crystal, symmetry, method, calculated band gap Eg [eV], experiment
CsNa2Au3P2, R-3m, HSE06, 0.83, -
layered lithium iron dioxide, R-3m, r²SCAN+U, 1.84, -
ThIrP, I41md, r²SCAN, 0.00, -
orthorhombic BIBO, -, DD-r²SCANH with spin-orbit coupling, 5.35, BiB3O6 (C2): band gap = 4.55 eV (single crystal)
RbNaTe, P-62m, G0W0 with spin-orbit coupling, 3.19, -
SbS2, C2/m, HSE06, 1.84, -
SrGaSiH, P3m1, HSE06, 0.92, -
potassium indium double tungstate, P-3m1, r²SCAN, 5.20, -
BaIrB, Cmce, r²SCAN, 0.00, -
alpha-mercury(I) molybdate, -, r²SCAN+D4, 1.99, -
TlZnF3, Pm-3m, HSE06, 5.06, -
Ge3SeS2, Pnma, evGW0, 1.90, -
Li2CdGeS4, I-4, HSE06, 3.70, Li2CdGeS4 (Pmn21): band gap = 3.1 eV
K2Au3Tl, Pmma, LDA, 0.00, -
SiPCl, Pmn21, HSE06, 3.14, -
cadmium(II) chromate, Pmn21, r²SCAN+rVV10, 2.53, -